Within SCAN0, Ga7AlN8 [P3m1] is found to have a computed lowest direct bandgap of 4.313 eV. B2NP [P3m1] (at 16 GPa) was studied in HSE06 hybrid DFT, where its computed lowest direct bandgap equals 2.013 eV. RbK2LuBr6 [R3] was studied in HSE06 hybrid DFT, where its computed lowest direct bandgap equals 5.739 eV. BaMg2P2 [I4/mmm] was studied in Hartree-Fock, where its computed lowest direct bandgap equals 7.319 eV. Al2O3 [P63/mmc] (at 8 GPa) was studied in r2SCAN meta-GGA, where its computed lowest direct bandgap equals 5.556 eV. As measured, Al2O3 (α, R-3c) at ambient pressure has a band gap of 8.8 eV (direct). Within GW (G0W0 from r2SCAN), MgSiO3 (magnesium metasilicate) [C2/m] is found to have a computed lowest direct bandgap of 8.115 eV. As measured, MgSiO3 (enstatite, Pbca) has a band gap of 8.8 eV (300 K, normal-incidence specular reflectance). Pb2Sn2Se2STe [Cm] (under biaxial strain of +3% in the (001) plane) was studied in DFT (PBEsol) (remark: doubtful: the gap is so narrow that the bands may be crossed or inverted), where its computed lowest direct bandgap equals 0.135 eV. InGaN2 [P-4m2] (under biaxial strain of +2% in the (100) plane) was studied in SCAN0, where its computed lowest direct bandgap equals 1.952 eV. In experiments on In0.5Ga0.5N (alloy, wurtzite, P63mc), the band gap is 1.75 eV (film, 295 K, optical absorption). YBrCl2 [P1] was studied in LDA (VWN), where its computed lowest direct bandgap equals 4.124 eV. Within HSE12s, Cu2ZnSnS4 (copper zinc tin sulfide) [I-4] (under uniaxial strain of +1% in the [001] direction) is found to have a computed lowest direct bandgap of 1.749 eV, an E(ε) − E(0) of 0.324 meV/atom and a uniaxial normal stress (compression negative) of 0.517 GPa. MgMoN2 [P63/mmc] (+3% biaxial strain in the (10-10) plane) was studied in HSE06 hybrid DFT, where its computed lowest direct bandgap equals 2.305 eV, its E(ε) − E(0) equals 30.63 meV/atom and its mean in-plane normal stress in the tension-positive convention equals 16.29 GPa. YAlO3 (yttrium orthoaluminate) [P2_1/m] was studied in HSE06 hybrid DFT, where its computed lowest direct bandgap equals 6.203 eV.